First-principles data

vdW-DF2 run on triclinic Au₃Sn₃Bi₂Sb in P1 finished: theoretical band-gap energy = 0.00 eV
PBEsol run on Fe2Pd3Ni7 in Cmmm finished: theoretical band-gap energy = 0.00 eV
HSEsol run on tetragonal Cd₂ZnSeTe₂(100) surface in I4̄m2, 11.0 Å thick film finished: theoretical band-gap energy = 1.96 eV
HSEsol run on MgScNiCu in F-43m, (110) surface, 8.8 Å film finished: theoretical band-gap energy = 0.00 eV
HISS run on ScSeCl in Pmmn finished: theoretical band-gap energy = 2.75 eV
HSE06 run on orthorhombic PtAu₅(010) surface in Cmmm, 6.0 Å thick film finished: theoretical band-gap energy = 0.00 eV
HSE06 run on tetragonal YNbO₄ in I4₁/a finished: theoretical band-gap energy = 5.58 eV; vs observed: YNbO4 (C2/c): band gap 4.1 eV (powder, absorption edge and luminescence excitation)
r2SCAN+D3(BJ) run on rock-salt CeN finished: theoretical band-gap energy = 0.00 eV; vs observed: band gap 0 eV (a metal, no gap)
BEEF-vdW run on monoclinic LaScCu₂O₄ in C2/m finished: theoretical band-gap energy = 2.37 eV
PBEsol run on trigonal RhCu₂(0001) surface in P3̄m1, 12.5 Å thick film finished: theoretical band-gap energy = 0.00 eV
LDA run on tetragonal Ti₅ZnSb₂(100) surface in I4/mcm, 10.4 Å thick film finished: theoretical band-gap energy = 0.00 eV
HSE06 run on monoclinic SrIrRh₂In₄ in C2/m finished: theoretical band-gap energy = 0.00 eV